First-principles data

When intermetallic PtCd4 in Ccce is calculated with DFT (PBEsol) (remark: doubtful), the crystallographic density Dx is 9.345 g cm⁻³.

We ran PET-MAD-S 1.6 (machine-learned potential) on LaHg2Cd in Fm-3m and found that its volume per atom is 24.8 Å3/atom.

When the cesium lithium yttrium iodide Cs2LiYI6 in Fm-3m (-1% [110] uniaxial strain) is calculated with MACE-MPA-0 (machine-learned potential), the volume per atom is 44.4 Å3/atom.

When Cd7Sn2 in P-31m is calculated with MACE-MPA-0 (machine-learned potential) (remark: without LO-TO splitting), the top zone-centre optical mode is 110 cm-1.

When the lead magnesium tin selenide Pb2MgSn2Se5 in R-3m is calculated with hybrid DFT (HSE06), the computed Eg (direct) is 0.460 eV.

When the yttrium scandium indium nitride Y6ScInN8 in P2/m (-0.8% [100] uniaxial strain) is calculated with GW (G₀W₀@PBEsol), the computed Eg (direct) is 1.127 eV.

We ran HSEsol on the gadolinium nickel oxide GdNiO2 in P4/mmm and found that its computed energy gap is 0.00 eV.

We ran DFT (r2SCAN) on the mercury aluminum selenide Hg3Al2Se6 in R3 and found that its E_f is -0.57 eV/atom.

We ran DFT (r2SCAN) on intermetallic MoPt in Pmma (+3% biaxial strain in (001), no Poisson relaxation) and found that its density of states N(E) averaged over approximately EF ± 0.2 eV is 0.756 states/eV per atom, its average band velocity magnitude at EF is 3.592 10⁵ m/s, its E(ε) − E(0) is 56.02 meV/atom and its avg. in-plane stress (+ = tension) is 18.04 GPa.

When intermetallic Ta5Nb3 in P4/mmm (+1.5% biaxial strain in (001), no Poisson relaxation) is calculated with SOGGA (remark: doubtful), the E(ε) − E(0) is 9.787 meV/atom.

When the palladium boride Pd2B in I4/mcm (lattice fixed to that of Co2B) is calculated with DFT (LDA), the density of states N(E) averaged over approximately EF ± 0.4 eV is 0.319 states/eV per atom.

When Zr4FeN2 in Cmcm (spins ferromagnetic) is calculated with SOGGA, the magnetic moment per atom is 0.02 μB per atom.

When GaPO4 in P6_222 is calculated with hybrid DFT (HSE06), the computed Eg (direct) is 6.586 eV. Measurements on GaPO4 (P3121) find a band gap of 7.1 eV.

When Zr3GeO8 in I-42m (at p = 1.5 GPa) is calculated with TASK, the effective mass of electrons is 1.34 m0.

When KBiSTe in R3m (R3m atomic arrangement with 50% mixed pairs) is calculated with hybrid DFT (HSE06), the computed energy gap is 1.87 eV.

We ran GFN1-xTB (tight binding) on B2PN in I-42d and found that its second-order elastic constant C13 is 138.8 GPa, its second-order elastic constant C33 is 442.6 GPa, its second-order elastic constant C44 is 242.8 GPa, its polycrystalline Poisson's ratio ν (Hill average) is 0.171, its empirical-model Hv is 30.98 GPa and its longitudinal sound velocity vl (polycrystalline) is 12.74 km/s.

We ran PET-OMat-S (machine-learned potential) on WMoRuCo3 in R3m and found that its E_f is 0.09 eV/atom.

We ran DFT (PBEsol) on Fr2AsOF5 in I4mm (at p = 6 GPa) (remark: doubtful) and found that its hole effective mass mh* harmonically averaged over directions is 1.543 m0.

We ran r2SCAN0 on β-SnS in Cmcm (+2% biaxial strain in the (010) plane) and found that its computed energy gap is 1.95 eV. Experimentally, unstrained SnS (Pnma) has a band gap of 1.07 eV.

We ran WC on CsCrSe2 in R-3m and found that its volume per atom is 25.3 Å3/atom.

When the silver gallium oxide AgGaO2 in Pna2_1 (applied [001]–[010] shear of +1.8%) is calculated with PET-OMat-S (machine-learned potential), the E(ε) − E(0) is 0.301 meV/atom and the shear stress component is 0.345 GPa.

When HfNbCoSi2 in C2/m (+1.5% biaxial strain in the (010) plane) is calculated with hybrid DFT (HSE06), the density of states N(E) averaged over approximately EF ± 0.2 eV is 0.385 states/eV per atom, the E(ε) − E(0) is 6.375 meV/atom and the avg. in-plane stress (+ = tension) is 4.339 GPa.

When TaMoAsP in Imm2 (+1.5% [100] uniaxial strain) is calculated with DFT (r2SCAN), the density of states N(E) averaged over approximately EF ± 0.2 eV is 0.357 states/eV per atom, the average band velocity magnitude at EF is 5.066 10⁵ m/s, the E(ε) − E(0) is 3.137 meV/atom and the uniaxial stress (+ tensile, − compressive) is 4.212 GPa.

We ran hybrid DFT (HSE06) on intermetallic MgIn7 in Fm-3m (remark: doubtful: it includes the strain energy of another functional's geometry) and found that its E_f is -0.02 eV/atom.